Computed values

Sc4GaSeS2 in P2/m; WC; electronic DOS in a window of about ±0.2 eV centered on the Fermi energy: 0.428 states/eV per atom
In3Al3P4As2 in P3m1, +3% biaxial strain in the (0001) plane; r2SCAN meta-GGA; directionally averaged hole effective mass (harmonic mean): 0.268 m_0; energy relative to the unstrained structure: 20.19 meV per atom; direction-averaged in-plane stress σip (positive for tension): 4.342 GPa
Pt2NiSn in P4/mmm; DFT (PBEsol); ΘD (elastic): 308.1 K
V3NiGe2Si2 in Pmm2; MACE-MPA-0 (machine-learned potential); lowest ω_opt(Γ) (< 0 if imaginary): 72.99 cm^-1
β-Ti; HSE06 hybrid DFT; electronic DOS in a window of about ±0.2 eV centered on the Fermi energy: 1.774 states/eV per atom; mean carrier speed at the Fermi energy: 3.672 10⁵ m/s
Sr4Zr3TiO12 in P4/mmm, at 2 GPa; DFT (PBEsol); computed electronic band gap: 1.86 eV
C24H10F24N10Rh2 in P-1, at 0.5 GPa; HSE06+D3(BJ) (remark: doubtful: the cell isn't fully relaxed); computed electronic band gap: 4.53 eV
BaIn2O4 in R-3m, +5.4% shear, axes [1-100] and [11-20]; r2SCAN+D3(BJ); energy relative to the unstrained structure: 2.622 meV per atom; τ_shear: 0.909 GPa
La2DyAg in I4/mmm; DFT (PBEsol); net magnetization: 1.18 Bohr magnetons per atom
BaMg6Ag4 in P-6m2, +4.5% shear strain between [11-20] and [0001]; mBEEF; electronic DOS in a window of about ±0.4 eV centered on the Fermi energy: 0.515 states/eV per atom
Ru2As3P in Pm; DFT (PBEsol); computed Eg^dir: 0.822 eV
RbCO in I4/mmm; DFT (PBEsol); ΔHf: -0.86 eV/atom
Na2FeC5N6H4O3 in Pnnm, (001) biaxial strain, ε = -1%; DFT (PBEsol); length of lattice vector a: 5.968 Å; b-axis lattice constant: 12.05 Å; c-axis lattice parameter: 15.63 Å; theoretical density: 1.762 g/cm³; average nearest-neighbor distance: 1.256 Å; shortest Na nearest-neighbour distance: 2.454 Å; vs measured: Na2FeC5N6H4O3 (Pnnm): a = 6.207, b = 11.915, c = 15.583 Å (293 K, diffraction, on the paper's own axes); unstrained Na2FeC5N6H4O3 (orthorhombic, Pnnm): density = 1.72 g/cm³
K2Li2SrP2 in R-3m; rSCAN; computed electronic band gap: 0.00 eV
WVTe4 in Cm; HSE03; computed electronic band gap: 0.00 eV
K2AgAuS2 in Pmmn; HSE06 hybrid DFT; computed electronic band gap: 0.67 eV